DFT results

Task: estimate the HSE result for Hf₂N₂O (space group C2/c) (-3% biaxial strain in the (001) plane, other dimensions held).
Answer: theoretical band gap 3.22 eV

Q: What does PBE+U give for EuCu₂P₄ (space group Fddd)?
A: The largest spin moment on one atom is 6.730 μB.

Q: What does GGA-PBE give for NbSiAs (space group P4/nmm) (remark: without LO-TO splitting)?
A: The highest zone-center phonon frequency is 405 cm⁻¹.

Q: What does PET-OMAD-S (machine-learned potential) give for Li₃PS₂Se₂ (space group P4̄2₁m) (Cmm2 order with 29% unlike pairs) (remark: doubtful: the cells may differ in a second way, such as a distortion that only some of them made, so their differences needn't come from the stated change)?
A: The formation energy is -0.85 eV per atom.

Q: What does GFN1-xTB (tight binding) give for V₅CN₄ (space group R3̄m) (at 9 GPa)?
A: The volume is 8.0 Å³ per atom.

Q: What does r²SCAN give for VTaCSi (space group R3m)?
A: The density of states within about 0.2 eV of the Fermi level is 0.884 states/eV per atom and the mean Fermi velocity is 3.557 10⁵ m/s.

Task: estimate the GGA-PBE result for PbPd₃S₄ (space group Pmmm).
Answer: formation energy -0.27 eV per atom

Task: estimate the LDA result for ZnPbS₂ (space group Pmmn).
Answer: lowest optical phonon at the zone centre (negative if imaginary) -149.7 cm⁻¹

Q: What does SCAN give for KNaCr₂Se₄ (space group C2/m) (spins ferromagnetic)?
A: The volume is 22.0 Å³ per atom.

Q: What does r²SCAN give for an ultrathin sheet of molybdenum ditelluride (MoTe₂) (+1% biaxial strain in its plane)?
A: The ionization potential is 5.12 eV.

Task: estimate the GGA-PBEsol result for delta-tungsten mononitride (+1.5% biaxial strain in the (0001) plane).
Answer: lattice constant a 2.890 Å, lattice constant c 2.845 Å, density 15.96 g/cm³, mean distance to the nearest neighbour 2.193 Å, shortest distance from N to its first shell of neighbours 2.193 Å and longest distance from N to its first shell of neighbours 2.193 Å
In the lab, WN (hexagonal, WC type (Bh), P-6m2) shows a = 2.893, c = 2.826 Å (possibly oxygen-containing). In the lab, unstrained WN (hexagonal, P-6m2) shows a density of 15940 kg/m³.

Q: What does r²SCAN give for LaNdCuO₄ (space group I4mm)?
A: The net magnetic moment is 0.40 μB per atom.

Q: What does SevenNet-0 (machine-learned potential) give for Mn₂SSe (space group R3̄m)?
A: The lowest optical phonon at the zone centre (negative if imaginary) is 104.0 cm⁻¹.

Q: What does r2SCAN+rVV10 give for Cr₂OSCl₂ (space group Pmm2)?
A: The density is 3.404 g/cm³, the mean distance to the nearest neighbour is 2.229 Å, the lattice constant a is 3.281 Å, the lattice constant b is 4.476 Å, the lattice constant c is 7.405 Å and the mean distance from the Cl site to its 2 nearest neighbours is 2.344 Å.

Q: What does r²SCAN give for Cs₄K₂Mn₂O₇ (space group P2₁/c)?
A: The largest spin moment on one atom is 2.780 μB.

Q: What does GW (G0W0 from PBE) give for wurtzite boron arsenide?
A: The theoretical smallest direct gap is 2.751 eV.
Experimentally, BAs (zinc blende, F-43m) has a smallest direct gap of 4.12 eV (300 K, spectroscopic ellipsometry).

Task: estimate the GGA-PBEsol result for CdNiTe2 (space group Cm).
Answer: formation energy -0.09 eV per atom

Task: estimate the LDA result for rock-salt silicon carbide (space group Fm3̄m) (remark: doubtful: it includes the strain energy of another functional's geometry).
Answer: energy relative to the zinc blende structure 673.2 meV/atom

Q: What does GW (G0W0 from PBE) give for MgCd3O4 (space group P3m1)?
A: The theoretical band gap is 0.61 eV.

Task: estimate the r²SCAN result for NiMo₂ (space group P3̄m1) (on the lattice of NiAl2).
Answer: density of states within about 0.2 eV of the Fermi level 1.049 states/eV per atom

Task: estimate the GGA-PBE result for an ultrathin sheet of NbWS₄ (-1.5% biaxial strain in its plane).
Answer: work function 5.89 eV

Task: estimate the optB88-vdW result for Si2CO6 (space group C2).
Answer: volume 10.2 Å³ per atom

Task: estimate the GGA-PBEsol result for CrTiNbN3 (space group P3m1) (+1% biaxial strain in the (11-20) plane).
Answer: net magnetic moment 0.38 μB per atom

Task: estimate the GGA-PBE result for NiAs-type molybdenum mononitride (space group P6₃/mmc) (+2.25% uniaxial strain along [0001]).
Answer: volume 10.2 Å³ per atom
In experiments on unstrained MoN (P63mc), the volume is 10.01 Å³/atom (diffraction).